Computed values

| formula | space group | system | functional | remark | result | experiment |
|---|---|---|---|---|---|---|
| perovskite potassium nickel trifluoride | - | - | r²SCAN | - | computed largest spacing between adjacent energy levels near the Fermi level 3.203 eV; computed E_gap (HOMO-LUMO) 3.203 eV | band gap = 6.2 eV (cubic perovskite, approximate value) |
| Hf2ZrSe2S3Te | - | sheet | GGA-PBE | - | ionization potential 5.17 eV | - |
| orthorhombic ordered Hf0.5Ti0.5N | Pmmn, orthorhombic | (0 0 1) facet, slab thickness = 10.5 Å | GGA-PBE | - | density of states N(E) averaged over approximately E_F ± 0.2 eV 0.428 states/eV per atom | - |
| hcp ruthenium | P63/mmc, hexagonal | - | optB88-vdW | - | average volume per atom 13.9 Å³/atom | volume = 13.57 Å³/atom (diffraction) |
| molybdenum disulfide | - | S-site P (P_S) in a sheet, with 4.17% phosphorus | GGA-PBEsol | - | thickness between the outermost atoms 3.114 Å; mean dopant-site bond length (CN = 3) 2.379 Å; change in the in-plane area per atom 0.669 % | - |
| tetragonal ordered Hf0.25Ti0.75O2 | I-42m, tetragonal | - | GGA-PBEsol | - | Γ-point frequency of the computational cell's topmost phonon branch 788.7 cm^-1 | - |
| rhombohedral PdAu | R-3m, rhombohedral | +0.8% biaxial strain in the (0001) plane ({111} of the parent cubic lattice) | AM05 | doubtful | density of states N(E) averaged over approximately E_F ± 0.4 eV 0.681 states/eV per atom | - |
| monoclinic Nb3AsP2 | Cm, monoclinic | - | GGA-PBEsol | - | heat of formation -0.98 eV per atom | - |
| rutile GeO2 | P42/mnm | - | revPBE+D3(BJ) | doubtful: it includes the strain energy of another functional's geometry | heat of formation -1.62 eV per atom | formation enthalpy = -580.1 kJ/mol (298.15 K) |
| trigonal ordered CuIn0.5Ga0.5O2 | P-3m1, trigonal | Ga-site Hg (Hg_Ga), site fraction 1/4 | PBE+D3(BJ) | doubtful: it includes the strain energy of another functional's geometry | substitution energy 4.21 eV | - |
| trigonal CrNiTe2 | P-3m1, trigonal | (11-20) facet, slab thickness = 4.0 Å | PET-OMat-S (machine-learned potential) | - | surface formation energy 0.22 J m⁻² | - |
| Rb2KAsClF5 | I4mm | - | GGA-PBEsol | - | average electron effective mass 1.96 mₑ | - |
| monoclinic MoCrSi2 | P21, monoclinic | - | PET-OMat-S (machine-learned potential) | - | heat of formation -0.29 eV per atom | - |
| α-cesium chloride | Pm-3m, cubic | - | GGA-PBEsol | - | computed band gap 5.22 eV | band gap = 8.3 eV (CsCl type, mostly low-temperature values) |
| orthorhombic ZrTiNbN3 | Imm2, orthorhombic | (0 1 0) facet, slab thickness = 4.4 Å | GGA-PBEsol | - | density of states N(E) averaged over approximately E_F ± 0.2 eV 0.473 states/eV per atom | - |
| monoclinic molybdenum ditelluride | P21/m, monoclinic | - | vdW-DF-cx | - | density of states N(E) averaged over approximately E_F ± 0.4 eV 0.361 states/eV per atom | - |
| tetragonal NbNi2In | P4/mmm, tetragonal | (1 1 0) facet, slab thickness = 6.6 Å | PET-OMat-S (machine-learned potential) | - | surface formation energy 1.31 J m⁻² | - |
| monoclinic GeSi2N4 | P21/m, monoclinic | (0 1 0) facet, slab thickness = 5.9 Å | GGA-PBEsol | - | ionization potential 6.24 eV | - |
| tetragonal Ba4Zr2SnPbO12 | I4/mmm, tetragonal | - | GGA-PBEsol | - | excess enthalpy over a mechanical mixture of P4/mmm Ba2ZrSnO6 and P4/mmm Ba2ZrPbO6 -1.321 meV atom⁻¹ | - |
| SnGe2O6 | C2 | - | MACE-MPA-0 (machine-learned potential) | - | incompressibility 26 GPa | - |
| monoclinic InAlO3 | Cm, monoclinic | - | GGA-PBEsol | - | heat of formation -2.23 eV per atom | - |
| trigonal GeSi11 | P3m1, trigonal | neutral missing Ge atom (V_Ge), periodic cell with 48 atoms | GGA-PBE | - | computed E_gap (HOMO-LUMO) 0.000 eV | - |
| monoclinic manganese phosphorus trisulfide | C2/m, monoclinic | - | r2SCAN+rVV10 | not the ground state | average volume per atom 20.6 Å³/atom | - |
| tetragonal InSi2VO8 | I-4m2, tetragonal | neutral vanadium antisite on the Si site (site 1 of 2), periodic cell with 36 atoms | GGA-PBE | - | net magnetic moment of the simulation cell (spin only) 1 μB; max. atomic spin moment m_s 0.440 μB | - |
| orthorhombic ordered Hf0.25Zr0.5Ti0.25O2 | C222, orthorhombic | - | r²SCAN | doubtful | directional harmonic mean hole mass ⟨1/m_h*⟩⁻¹ 2.862 mₑ | - |
| zinc-blende SiGe | F-43m | (110) surface, 7.8 Å film, hydrogen-capped | GGA-PBEsol | - | ionization potential 4.54 eV | - |
| orthorhombic ordered TaAs0.5P0.5 | Imm2, orthorhombic | (0 1 0) facet, slab thickness = 3.4 Å | LDA | - | ionization potential 5.09 eV | - |
| NaCl-type barium sulfide | - | (1 1 0) facet, slab thickness = 11.4 Å | GGA-PBE | - | surface formation energy 0.67 J m⁻² | - |
| RhNiAl2 | P4/mmm | (110) surface, 6.3 Å film | GGA-PBE | - | surface formation energy 1.62 J m⁻² | - |
| tetragonal Fe2RhCo | P4/mmm, tetragonal | - | GGA-PBEsol | - | lattice parameter along the a axis 2.885 Å; cell length c 5.816 Å; density ρ 9.381 g/cm³; average nearest-neighbour interatomic distance 2.477 Å; shortest interatomic contact 2.447 Å | - |
| beta-Ga2O3 | C2/m | (100) surface, 12.1 Å film | PBE0@PBE | - | ionization potential 8.77 eV | - |
| ordered Sn0.5Ge0.5Se | - | freestanding sheet | GGA-PBE | - | lattice parameter along the a axis 4.105 Å; cell parameter along the b axis 4.458 Å; average nearest-neighbour interatomic distance 2.619 Å; thickness between the outermost atoms 2.682 Å; average distance from Se to its 3 nearest neighbors 2.717 Å | - |